Formula & Space group & System & Theory & Remark & Result & measured \\
\hline
CoGa2O4 & Imma & - & HSEsol & of the electrons alone, at long wavelengths & refractive index 1.98; birefringence 0.0211 & CoGa2O4 (spinel, Fd-3m): refractive index 1.999 (single crystal, at 600 nm, ellipsometry) \\
Sc3CrO6 & R-3 & - & SCAN & - & formation energy -3.57 eV per atom & - \\
perovskite potassium trifluoromagnesate & Pm-3m & - & optB88-vdW & without LO-TO splitting & highest zone-center phonon 465 cm⁻¹ & highest zone-centre phonon 457 cm⁻¹ (at room temperature, by far-infrared reflectivity, on a single crystal) \\
α-beryllium monoxide & - & with r2SCAN cell and atomic positions & G₀W₀@r²SCAN & - & calculated least direct gap 11.18 eV & band gap 10.63 eV (wurtzite, 77 K, direct) \\
olivine-type cadmium orthogermanate & Pnma & - & SCAN & - & calculated least direct gap 1.59 eV & - \\
normal spinel magnesium aluminium oxide & - & - & PBEsol & - & volume 9.5 Å³ per atom & volume 9.45 Å³/atom (diffraction) \\
Ti2Ga & P6_3/mmc & - & revPBE+D3 & - & magnetic moment 0.00 μB per atom & - \\
YLF (lithium yttrium tetrafluoride) & - & - & HSEsol & - & lattice constant a 5.129 Å; lattice constant c 10.628 Å & a = 5.175, c = 10.74 Å (scheelite type) \\
perovskite sodium trifluoromanganate & - & - & vdW-DF3-opt2 & - & elastic constant C33 92.2 GPa; elastic constant C44 20.7 GPa; elastic constant C66 26.3 GPa & - \\
ErPdBi & F-43m & - & rev-vdW-DF2 & - & volume 24.4 Å³ per atom & - \\
K3B6O10Br & R3m & - & r²SCAN & - & formation energy -2.53 eV per atom & - \\
cerium monosilicide (CeSi) & Pnma & - & BLYP & - & lattice constant a 8.378 Å; lattice constant b 3.975 Å; lattice constant c 6.000 Å & a = 8.3, b = 3.955, c = 5.952 Å (diffraction, on the paper's own axes) \\
melilite-type Sr2CdGe2OS6 & - & with r2SCAN cell and atomic positions & G₀W₀@r²SCAN & - & calculated least direct gap 4.43 eV & band gap 2.95 eV (tetragonal) \\
rocksalt ytterbium(II) selenide & - & - & HSEsol & - & formation energy -2.21 eV per atom & formation enthalpy -443.9 kJ/mol (298 K, mean of second and third law, EuSe thermal functions used, Knudsen weight loss) \\
aluminium nitride (AlN) & F-43m & - & BLYP & - & volume 10.8 Å³ per atom & AlN (P63mc): volume 10.43 Å³/atom (diffraction) \\
wolframite-type MgMoO4 & P2/c & - & PBE+D3 & - & static dielectric constant 15.3 & MgMoO4 (C2/m): static permittivity 7 (polycrystal, microwave measurement) \\
CsGeI3 & R3m & - & MS2 & - & volume 42.6 Å³ per atom & volume 42.79 Å³/atom (293 K, diffraction) \\
ZrO2 & P42/nmc & on the r2SCAN structure & r²SCAN with independent particles and G0W0's gap, at 589 nm & - & refractive index 2.17; birefringence 0.106 & ZrO2 (baddeleyite, P21/c): size of the birefringence 0.07 (greatest minus least index); ZrO2 (tetragonal, P42/nmc): refractive index 2.05 (film, visible region, approximate) \\
indium trifluoride (InF3) & R-3c & - & RPBE & - & lattice constant a 5.761 Å; lattice constant c 14.683 Å & a = 5.41, c = 14.377 Å (diffraction) \\
holmium(III) phosphate (HoPO4) & I4_1/amd & - & r²SCANh & - & bulk modulus 162 GPa & bulk modulus 152 GPa (zircon, single crystal, 300 K, high-pressure single-crystal XRD) \\
dilithium metasilicate (Li2SiO3) & Cmc2_1 & - & AM05 & - & volume 10.0 Å³ per atom & volume 9.83 Å³/atom (298 K, diffraction) \\
B2 ScAu & - & - & vdW-DF-cx & - & lattice constant a 3.359 Å & a = 3.37 Å (diffraction) \\
rubidium tetrachlorocuprate(II) (Rb2CuCl4) & Cmce & - & BLYP & - & lattice constant a 15.950 Å; lattice constant b 7.577 Å; lattice constant c 7.577 Å & a = 15.534, b = 7.197, c = 7.187 Å (diffraction, on the paper's own axes) \\
cadmium dichloride (CdCl2) & R-3m & - & optB88-vdW & - & lattice constant a 3.867 Å; lattice constant c 17.469 Å & a = 3.854 Å (CdCl2 type) \\
zinc-blende BP & F-43m & on the r2SCAN+rVV10 structure & r²SCAN & - & electronic permittivity 8.74 & electronic permittivity 8.2 (zinc-blende) \\
CeNiC2 & Amm2 & - & LDA & - & volume 12.3 Å³ per atom & - \\
rock-salt YbS & Fm-3m & - & SCAN & - & lattice constant a 5.522 Å & a = 5.677 Å \\
calcium gadolinium oxoborate (Ca4GdO(BO3)3) & Cm & - & HSE06 & - & volume 12.6 Å³ per atom & volume 12.49 Å³/atom (diffraction) \\
B20 MnSi & P213 & - & optB88-vdW & - & volume 11.6 Å³ per atom & volume 11.84 Å³/atom (diffraction) \\
EuIrGe3 & I4mm & - & HSE06 & - & lattice constant a 4.445 Å; lattice constant c 10.037 Å & a = 4.43, c = 10.041 Å (tetragonal BaNiSn3-type, powder XRD) \\
copper zinc tin sulphide (Cu2ZnSnS4) & I-4 & - & r²SCAN & - & formation energy -0.58 eV per atom & formation enthalpy -468 kJ/mol (at 298 K, by reaction calorimetry from simple sulphides) \\
K2Sn2S5 & C2/c & - & HSE06 & - & calculated band gap 2.46 eV & band gap 2.36 eV (monoclinic) \\